First-principles data

Zn$_4$SeS$_3$F$_4$ [P1, #1] | HSE06 | calculated smallest direct gap: 3.270 eV
CrB-type NbB [Cmcm] | PBEsol | formation energy: -0.85 eV/atom
ordered RbKSe$_{0.5}$S$_{0.5}$ [Pmn2$_1$, #31], -1% biaxial strain in the (010) plane | r2SCAN | static dielectric constant: 7.8
SrO$_3$ [Aea2, #41], at 5 GPa | r2SCAN | longest distance from Sr to its first shell of neighbours: 3.290 Å | change in volume: -6.732 %
K$_2$LaBiTe$_4$ [P2/m, #10] | mTASK (remark: doubtful) | hole mass (harmonic mean over directions): 0.764 m_e
Nb3Ru [Pm-3n] | HSE06 (remark: doubtful: it includes the strain energy of another functional's geometry) | formation energy: -0.30 eV/atom
Cu$_2$ZnCl$_4$ [I$\bar{4}$2m, #121] | optB88-vdW | volume: 21.8 Å³/atom
Ba2TiSnSe6 [Fm-3m] | LDA | volume: 26.5 Å³/atom
lanthanum oxybromide [P4/nmm, #129], at 1 GPa | TASK | calculated smallest direct gap: 5.172 eV [measured: LaOBr (P4/nmm) at ambient pressure: band gap 5.35 eV (powder, diffuse reflectance)]
AgLiHgSiSe4 [I-4] | mTASK | calculated band gap: 1.63 eV
K$_2$CdFCl$_3$ [Immm, #71] | HSE06 | calculated band gap: 4.99 eV
NbAu [Cmme, #67] | r2SCAN | electron-phonon coupling constant λ: 0.537 | electrons' mean free path at 300 K: 6.862 nm
Si$_5$CGe$_4$ [R3m, #160], -2% uniaxial strain along [0001] | GFN1-xTB (tight binding) | density of states within about 0.2 eV of the Fermi level: 0.053 states/eV per atom | energy relative to the unstrained cell: 3.794 meV/atom | uniaxial stress, positive in tension: -2.999 GPa
Li$_2$SrSnTe$_3$Se [Cm, #8] | r2SCAN | electron effective mass: 0.35 m_e
CaNi$_4$O$_8$ [R$\bar{3}$m, #166], -0.5% uniaxial strain along [0001] | rev-vdW-DF2+U | largest spin moment on one atom: 1.730 μB
Ba2PdGe [R3m] | BEEF-vdW | formation energy: -0.61 eV/atom
Ga$_3$BiSeTe$_5$ [Cm, #8] | rVV10 | lowest optical phonon at the zone centre (negative if imaginary): 16.84 cm⁻¹
NaScBi$_2$O$_6$ [R3, #146] | r2SCAN | lattice constant a: 5.604 Å | lattice constant c: 15.48 Å | density: 6.885 g/cm³ | mean distance to the nearest neighbour: 2.134 Å | shortest distance from Bi to its first shell of neighbours: 2.091 Å | longest distance from Bi to its first shell of neighbours: 2.416 Å
ordered LiBa$_{0.5}$Ca$_{0.5}$Sb [P$\bar{3}$m1, #164] | PBEsol (remark: doubtful: it relaxed to a cell whose proportions differ from the given one's by over 8%) | volume: 26.9 Å³/atom
GaAl$_2$AsBi$_2$ [P3m1, #156] | LDA (remark: doubtful: it includes the strain energy of another functional's geometry) | formation energy: -0.06 eV/atom
CaNi2Al [R-3m] | PBEsol | resistivity times mean free path, ρλ (mean over directions): 10.25 10⁻¹⁶ Ω m² | resistivity times mean free path, ρλ (in the basal plane): 7.788 10⁻¹⁶ Ω m² | resistivity times mean free path, ρλ (along c): 27.85 10⁻¹⁶ Ω m² | Poisson's ratio (Hill average): 0.283 | longitudinal speed of sound in a polycrystal: 5.222 km/s | transverse speed of sound in a polycrystal: 2.870 km/s
Hf$_4$W [I4/m, #87] | LDA | density of states within about 0.2 eV of the Fermi level: 1.207 states/eV per atom
AlSeCl [P$\bar{1}$, #2] | rVV10 | calculated band gap: 3.03 eV
ordered CsBr$_{0.75}$I$_{0.25}$ [Cmmm, #65] | evGW@r2SCAN | calculated smallest direct gap: 7.178 eV